Simulation summary

Crystal & Space group & System & measured & Theory & Remark & Result \\
\hline
CsBaMnCrN4 & Pbcm & - & - & r²SCAN & the magnetic order is undecided & magnetic moment 0.05 μB/atom \\
V2O4(SeO3) & P2_12_12_1 & - & - & r²SCAN & - & average volume per atom 16.5 Å3/atom \\
Ti-Ni-Zn compound TiNi12Zn3 & Im-3m & - & - & r²SCAN & - & average volume per atom 11.1 Å3/atom \\
Ti2GeSi3 & Pmma & - & - & r²SCAN & - & magnetic moment 0.00 μB/atom \\
lithium hafnium nitride (Li3Hf6N8) & P-3m1 & - & - & r²SCAN & - & average volume per atom 11.1 Å3/atom \\
Sb3AsS6 & Pmc21 & - & - & DD-r²SCANH with spin-orbit coupling & - & theoretical band gap Eg 1.42 eV \\
SnGe2As4 & I-4 & neutral V_Ge defect & - & r²SCAN+rVV10 & - & change in net magnetic moment per vacancy 0.00 μ_B \\
silica & P-1 & - & SiO2 (P3121): volume 12.58 Å³/atom (diffraction) & r²SCAN+rVV10 & - & average volume per atom 16.9 Å3/atom \\
Co21Al2B6 & Fm-3m & - & - & r²SCAN & - & E_f -0.16 eV/atom \\
scandium oxide (010) & Pna2_1 & - & - & r²SCAN & - & specific surface energy 1.55 J/m² \\
Ti-Re-Fe-Al compound TiRe2FeAl2 & C2/m & (100) surface & - & r²SCAN & - & specific surface energy 2.25 J/m² \\
barium bismuth sulfide (Ba5Bi2S2) & Cmc2_1 & (130) surface & - & r²SCAN+rVV10 & - & VBM depth below vacuum 3.24 eV \\
Mg3Si4O10(O2) & P-1 & (001) surface & - & r²SCAN+rVV10 & - & ionisation potential from a semi-local functional 7.86 eV; semilocal electron affinity χ = E_vac − EC 3.96 eV \\
copper niobium sulfide (CuNb7S16) & P2/c & - & - & r²SCAN+rVV10 & - & rigidity modulus 32 GPa; Young's modulus of elasticity 78 GPa \\
low-temperature orthorhombic La2NiO4 & - & - & - & r²SCAN+U & - & magnetic moment 0.00 μB/atom \\
magnesium sulfide & P4/m & - & MgS (Fm-3m): volume 17.61 Å³/atom (diffraction) & r²SCANh & - & average volume per atom 18.2 Å3/atom \\